Computed values

Crystal; Symmetry; System; Functional; Remark; Maximum zone-center phonon frequency (no LO-TO splitting) [cm⁻¹]; measured
Ca₃La₂; #166; -; r2SCAN meta-GGA; without LO-TO splitting; 150; -
AgIn₄AlSe₈; #111; -; GGA-PBEsol; without LO-TO splitting; 355; -
Mg3BN3; P4/mmm; -2.4% uniaxial strain along [001]; GGA-PBEsol; without LO-TO splitting; 1760; -
Sb₂S₂Se; #166; 2 GPa; rev-vdW-DF2; without LO-TO splitting; 279; -
HfSn₂Te₆; #164; (0001)-plane biaxial strain: +2%, cell clamped out of plane; rVV10; without LO-TO splitting; 156; -
cubic mercuric fluoride; -; -; DFT-LDA; without LO-TO splitting; 252; -
InCu; #194; 20 GPa; PET-MAD-S 1.6 (machine-learned potential); without LO-TO splitting; 325; -
YAgS₂; #19; in the unit cell of YAgSe₂; GGA-PBEsol; without LO-TO splitting; 310; -
Ag₂ZnPbS₄; #82; biaxially strained by -0.5% in the (001) plane; r2SCAN meta-GGA; without LO-TO splitting; 297; -
NbCoNiAl; #216; 1.5 GPa; HSE06 hybrid DFT; "doubtful; without LO-TO splitting"; 308; -
Li₂Cu; #139; in the unit cell of Ag₂Cu; HSE12s; without LO-TO splitting; 317; -
BiSbTe3; P2/m; at 1.5 GPa; rVV10; without LO-TO splitting; 150; BiSbTe3 (alloy, R-3m) at ambient pressure: highest zone-centre phonon 155.5 cm⁻¹ (Raman)
TiPtS2Se2; P3m1; -3% uniaxial strain along [1-100]; rVV10; without LO-TO splitting; 321; -
copper nitride (Cu₃N); #221; biaxially strained by +1.5% in the (001) plane; GGA-PBEsol; without LO-TO splitting; 702; Cu3N (cubic anti-ReO3, Pm-3m): highest zone-centre phonon 629.1 cm⁻¹ (film, FTIR reflectivity and transmissivity)
Hf5C; R-3m; -; r2SCAN+D3(BJ); without LO-TO splitting; 607; -
Ni₂PdSn; #194; -; HSE06 hybrid DFT; without LO-TO splitting; 251; -
PtPdAgMg; #47; -; HSE06 hybrid DFT; without LO-TO splitting; 243; -
Cd₄ZnSe₅; #119; -; LC-ωPBE; without LO-TO splitting; 230; -
MgGeO3; P21/m; -; HSE06+D3; without LO-TO splitting; 888; MgGeO3 (R-3): highest zone-centre phonon 719 cm⁻¹ (powder, 293 K, Raman spectroscopy)
BaTa₂As₂O₁₁; #166; biaxially strained by +1.2% in the (11-20) plane; GGA-PBEsol; without LO-TO splitting; 1035; -
Cd₃MnSe₄; #160; -; HSE06 hybrid DFT; "not the ground state; without LO-TO splitting"; 226; -
hcp titanium; -; biaxially strained by +1.2% in the (10-10) plane; GGA-PBEsol; without LO-TO splitting; 174; -
Cd₄S₂SeTe; #82; -; PET-MAD-S 1.6 (machine-learned potential); without LO-TO splitting; 268; -
Sr₄MgAg; #123; -; MACE-MPA-0 (machine-learned potential); without LO-TO splitting; 155; -